First-principles data

With DFT (r2SCAN), we obtain for NaDy3S4 [Pm-3m, No. 221] a density of 6.31 g/cm³, an energy above competing phases of -2 meV/atom and a states at Fermi level of 0.20 per eV per atom.
With DFT (r2SCAN), we obtain for Na2Ca(SO4)2 [C2/c] a formation energy of -2.16 eV per atom.
With DFT (r2SCAN), we obtain for LiAgO2 [P2_1/c, No. 14] a formation energy of -0.88 eV per atom.
With the RPA on formation and cohesion (on r2SCAN's orbitals), we obtain for Na5Hf2F13 [C2/m] a cohesive energy by the RPA of 4.90 eV per atom and a formation energy by the RPA of -3.54 eV per atom.
Calculations on the (111) surface of FeCo10B3 [Fm-3m] with DFT (r2SCAN) yield a surface energy of 2.44 J/m².
With DFT (r2SCAN), we obtain for 211 MAX phase Nb2AlC a volume of 14.6 Å³ per atom.
With revTPSS, we obtain for B2 NiAl [Pm-3m] a magnetic moment of 0.00 μB per atom.
Calculations on the (10-1) surface of CuMn2V3(PO4)6 [P1] with DFT (r2SCAN) yield a surface energy of 0.70 J/m².
Calculations on Ta2MoIr [Fm-3m, No. 225] with DFT (r2SCAN) yield a shear modulus of 122 GPa and a Young's modulus of 318 GPa.
Calculations on Y2MnSe4 [Fd-3m, No. 227] with hybrid DFT (HSE06) yield a largest atomic moment of 4.47 μB, a magnetisation of 0.00 T and a lead of parallel spins over the best other order of -2 meV per magnetic atom.
With r2SCAN+rVV10, we obtain for LiPdGa2 [Fm-3m, No. 225] a bulk modulus of 106 GPa.
Calculations on CuV2O6 [P-1, No. 2] with r2SCAN+DMFT at 600 K yield a magnetic ions' share of the states at the poorer edge of the gap by DMFT, taken as 0 if there is no gap or a wide band sets it of 24 %.
With DFT (r2SCAN), we obtain for SrHgO2 [R-3m] a density of 6.58 g/cm³, an energy above competing phases of -161 meV/atom and a cohesive energy of 3.84 eV/atom.
Calculations on Mn2V3O8 [P6_3, No. 173] with r2SCAN+U yield a volume of 11.1 Å³ per atom.
Calculations on Mg6GeO8 [Fm-3m, No. 225] with DD-r2SCANH with spin-orbit coupling yield an excess of the least direct gap over the band gap by DD-r2SCANH of 0.00 eV.
Calculations on TmCoGa3 [Pnma, No. 62] with DFT (r2SCAN) yield a shear modulus of 53 GPa and a Young's modulus of 135 GPa.
Calculations on 3R-CuGaO2 with r2SCAN+U+rVV10 yield a shear modulus of 63 GPa and a Young's modulus of 168 GPa.
Calculations on Nb3Al2 [P4/mbm, No. 127] with DFT (r2SCAN) yield a shear modulus of 104 GPa and a Young's modulus of 258 GPa.
With DFT (r2SCAN), we obtain for Ti3MoGa2 [P-3m1, No. 164] a bulk modulus of 153 GPa.
With DFT (r2SCAN), we obtain for pyrite CuS2 a bulk modulus of 87 GPa. As measured, it has a bulk modulus of 99 GPa (powder, synchrotron X-ray diffraction in a diamond anvil cell to 29.6 GPa).
Calculations on MgV2O5 [Cmcm, No. 63] with r2SCAN+U yield a largest atomic moment of 0.70 μB, a magnetisation of 0.00 T and a lead of parallel spins over the best other order of -3 meV per magnetic atom.
Calculations on AlMo2O6 [P4_2/mnm, No. 136] (spin-unpolarized) with DFT (r2SCAN) yield a density of 5.71 g/cm³, a cohesive energy of 5.97 eV/atom and a states at Fermi level of 0.301 per eV per atom.
With DFT (r2SCAN), we obtain for ScIn3 [I4/mmm, No. 139] a magnetic moment of 0.00 μB per atom.
Calculations on Hf2Co17 [R-3m, No. 166] with DFT (r2SCAN) yield a formation energy of -0.07 eV per atom.